Volume, by material and method

epsilon-HfH2 (I4/mmm): calculated: GGA-PBE 8.695 Å³/atom; GGA-PBEsol 8.463 Å³/atom; DFT-LDA 8.289 Å³/atom | experiment: 8.77 Å³/atom (diffraction); 8.79 Å³/atom (diffraction)
AuSn2 (Pbca): calculated: r2SCAN+rVV10 24.16 Å³/atom; SevenNet-l3i5 (machine-learned potential) 25.67 Å³/atom; GGA-PBEsol 24 Å³/atom | experiment: 23.72 Å³/atom (diffraction); 23.88 Å³/atom (diffraction)
Lu2Zn17 (R-3m): calculated: r²SCAN 15.15 Å³/atom; GGA-PBE 15.9 Å³/atom; GGA-PBEsol 14.92 Å³/atom | experiment: 15.85 Å³/atom (diffraction)
C2H7CeO8S (P-1): calculated: r2SCAN+rVV10 9.54 Å³/atom | experiment: 9.84 Å³/atom (100 K, diffraction)
C5H4N2O4Zn (P21/c): calculated: r2SCAN+rVV10 9.82 Å³/atom | experiment: 10.23 Å³/atom (298 K, diffraction)
Zr2O(PO4)2 (Cmce): calculated: r2SCAN+rVV10 13.22 Å³/atom; r²SCAN 13.3 Å³/atom | experiment: 13.06 Å³/atom (diffraction)
C12H4F4I2N2 (P-1): calculated: r2SCAN+rVV10 13.65 Å³/atom | experiment: 14.49 Å³/atom (150 K, diffraction)
Rb2PtC2 (P-3m1): calculated: HSE 26.64 Å³/atom; r²SCAN 26.28 Å³/atom; GGA-PBEsol 25.71 Å³/atom | experiment: 26.08 Å³/atom (diffraction)
Na3Ca2TaO6 (Fddd): calculated: GGA-PBEsol 12.61 Å³/atom; HSE 12.77 Å³/atom; r²SCAN 12.69 Å³/atom | experiment: 12.81 Å³/atom (298 K, diffraction)
K4B10O15(OH)4 (C2/c): calculated: r²SCAN 11 Å³/atom | experiment: 11.06 Å³/atom (293 K, diffraction)
Rb2MnF6 (P63mc): calculated: HSE 17 Å³/atom; r2SCAN+U 16.13 Å³/atom; GGA-PBE 17.57 Å³/atom | experiment: 15.67 Å³/atom (diffraction)
C22H14 (P21): calculated: r2SCAN+rVV10 9.17 Å³/atom | experiment: 9.80 Å³/atom (diffraction)
fluorite-type LaH2: calculated: HSE 15.04 Å³/atom; GGA-PBE 15.11 Å³/atom; RPBE 15.48 Å³/atom | experiment: 15.09 Å³/atom (diffraction); 15.17 Å³/atom (diffraction); 15.00 Å³/atom (diffraction)
K2SeS2O6 (P21/c): calculated: r²SCAN 18.57 Å³/atom | experiment: 18.40 Å³/atom (diffraction)
IrSn2 (Fm-3m): calculated: PBE0 21.24 Å³/atom; r²SCAN 21.52 Å³/atom; GGA-PBE 22.2 Å³/atom | experiment: 21.22 Å³/atom (diffraction)
Cs2SrV4O12 (P4/mmm): calculated: GGA-PBEsol 18.34 Å³/atom; MACE-MPA-0 (machine-learned potential) 19.69 Å³/atom; r²SCAN 18.54 Å³/atom | experiment: 18.40 Å³/atom (diffraction)